{"formula": "Sc6AuGa3", "sg": "P2_1/m", "xc": "r2SCAN", "formation energy [eV per atom]": -0.6}
{"formula": "Ca12Cu5In", "sg": "Immm", "xc": "r2SCAN", "formation energy [eV per atom]": -0.1}
{"formula": "C9H10O2", "sg": "P2_1", "xc": "r2SCAN+rVV10", "formation energy [eV per atom]": -0.3}
{"formula": "MgNiSi", "sg": "P4/nmm", "xc": "r2SCAN", "formation energy [eV per atom]": -0.4}
{"formula": "Ba3Pd3Zn", "sg": "Cmcm", "xc": "r2SCAN", "formation energy [eV per atom]": -0.5}
{"formula": "ZrNi4Zn3", "sg": "Pmma", "xc": "r2SCAN", "formation energy [eV per atom]": -0.3}
{"formula": "AlGeSe3", "sg": "P-31m", "xc": "r2SCAN+rVV10", "formation energy [eV per atom]": -0.6}
{"formula": "LaCoNi2Ga4", "sg": "R-3m", "xc": "r2SCAN", "formation energy [eV per atom]": -0.5}
{"formula": "AgAu6Zn2", "sg": "C2/m", "xc": "r2SCAN", "formation energy [eV per atom]": -0.1}
{"formula": "Ag2Ga10Sn", "sg": "Fmmm", "xc": "r2SCAN", "formation energy [eV per atom]": 0.2}
{"formula": "InTe", "sg": "C2/m", "xc": "r2SCAN+rVV10", "formation energy [eV per atom]": -0.4, "measured": "InTe (I4/mcm): formation enthalpy -71.2 kJ/mol (298.15 K, direct synthesis in a calorimetric bomb)"}
{"formula": "V6IrAl", "sg": "Amm2", "xc": "r2SCAN", "formation energy [eV per atom]": -0.3}
{"formula": "PrNiGe3", "sg": "Cmmm", "xc": "r2SCAN", "formation energy [eV per atom]": -0.6}
{"formula": "Mn2PdAu9", "sg": "P4/mmm", "xc": "r2SCAN", "formation energy [eV per atom]": -0.2}
{"formula": "Sc6GaTe2", "sg": "P-62m", "xc": "r2SCAN", "formation energy [eV per atom]": -0.8}
{"formula": "Sr2HfTcO6", "sg": "Fm-3m", "xc": "r2SCAN", "formation energy [eV per atom]": -3.0}
{"formula": "TiPd6Al2", "sg": "C2/m", "xc": "r2SCAN", "formation energy [eV per atom]": -0.7}
{"formula": "K3Pr2HoO6", "sg": "C2/m", "xc": "r2SCAN", "formation energy [eV per atom]": -2.9}
{"formula": "CaSc2Pd4Ga", "sg": "R-3m", "xc": "r2SCAN", "formation energy [eV per atom]": -0.8}
{"formula": "Sr2Mg3Ga2", "sg": "C2/m", "xc": "r2SCAN", "formation energy [eV per atom]": -0.3}
{"formula": "ScSnTe3", "sg": "P2_1/m", "xc": "r2SCAN+rVV10", "formation energy [eV per atom]": -0.8}
{"formula": "Cs2(NH3)H2", "sg": "Cm", "xc": "r2SCAN", "formation energy [eV per atom]": -0.3}
{"formula": "Ta2InB", "sg": "P6_3/mmc", "xc": "r2SCAN", "formation energy [eV per atom]": -0.5}
{"formula": "YbAuBi", "sg": "P63mc", "xc": "r2SCAN+rVV10", "formation energy [eV per atom]": -0.7}
{"formula": "HfCoNiGa", "sg": "F-43m", "xc": "r2SCAN", "formation energy [eV per atom]": -0.5}
{"formula": "La2CdRhO6", "sg": "P2_1/c", "xc": "r2SCAN", "formation energy [eV per atom]": -2.4}
{"formula": "Y3AuGa3Ge2", "sg": "P-62m", "xc": "r2SCAN", "formation energy [eV per atom]": -0.7}
{"formula": "HgZn2PuO6", "sg": "P1", "xc": "r2SCAN", "formation energy [eV per atom]": -1.7}
{"formula": "La2FePd3As4", "sg": "P-4m2", "xc": "r2SCAN", "formation energy [eV per atom]": -0.9}
{"formula": "Y5NiRu4", "sg": "P4/mmm", "xc": "r2SCAN", "formation energy [eV per atom]": -0.3}
{"formula": "MnCrO4", "sg": "P2/c", "xc": "r2SCAN+U", "formation energy [eV per atom]": -1.9}
{"formula": "Tl2Cu2US4", "sg": "C2/m", "xc": "r2SCAN", "formation energy [eV per atom]": -0.9}